ordered Ga0.25Al0.75N (C2/m); WC; computed smallest direct gap 3.490 eV; vs experimental value: Ga0.25Al0.75N (alloy, wurtzite, P63mc): band gap = 5.25 eV (film, 300 K, deep-UV photoluminescence)
Ca5Bi2O2 (calcium bismuth oxide) (P4/mmm); DFT (r2SCAN); volume 24.2 Å³/atom
BaPr2Sc2O7 (barium praseodymium scandium oxide) (I4/mmm); MACE-MPA-0 (machine-learned potential); lowest optical phonon at the zone centre (negative if imaginary) -53.15 cm⁻¹
InSc2Se4Cl (C2/m); DFT-PBEsol; density 5.406 g/cm³; mean distance to the nearest neighbour 2.729 Å; lattice constant a 12.61 Å; lattice constant b 3.767 Å; lattice constant c 7.814 Å; β of the conventional cell 113.0 °
LaCuGa (P63/mmc); hybrid DFT (HSE06); computed band gap 0.00 eV
CrCdSi4O10 (P4/ncc); DFT (r2SCAN); net moment 0.25 μB/atom
ordered In0.5Ga0.5Cl3 (C2); vdW-DF2; hole mass (harmonic mean over directions) 2.200 m_e; shear modulus (Hill average) 8.43 GPa; Young's modulus (Hill average) 21.99 GPa; Poisson's ratio (Hill average) 0.304
Nb5CN4 (R-3m); MACE-MPA-0 (machine-learned potential); volume 11.1 Å³/atom
C6H5BrN2 (P-1); DFT (LDA) (remark: doubtful); mean electron mass 4.46 m_e
Co2AlGe (cobalt aluminum germanide) (Fm-3m); DFT-PBEsol; volume 11.4 Å³/atom
intermetallic MoPd8 (I4/mmm), +1.5% isotropic strain within the (001) plane; hybrid DFT (HSE06); computed band gap 0.00 eV
Ba2Os2O7 (barium osmium oxide) (Fd-3m); DFT-PBEsol; energy of formation -1.68 eV/atom
intermetallic ZnZrPd2 (P63/mmc); DFT (r2SCAN); volume 16.9 Å³/atom
ScOF (Pmmn); HSE06+D3 (remark: doubtful); hole mass (harmonic mean over directions) 1.228 m_e
CaGeTe2 (P4/mmm); hybrid DFT (HSE06); elastic constant C44 17.17 GPa; Poisson's ratio (Hill average) 0.238; longitudinal speed of sound in a polycrystal 4.040 km/s; transverse speed of sound in a polycrystal 2.369 km/s; elastic Debye temperature 252.5 K
LiCu3ZrTe4 (lithium copper zirconium telluride) (P-43m); DFT (LDA); median energy of the optical transitions 3.663 eV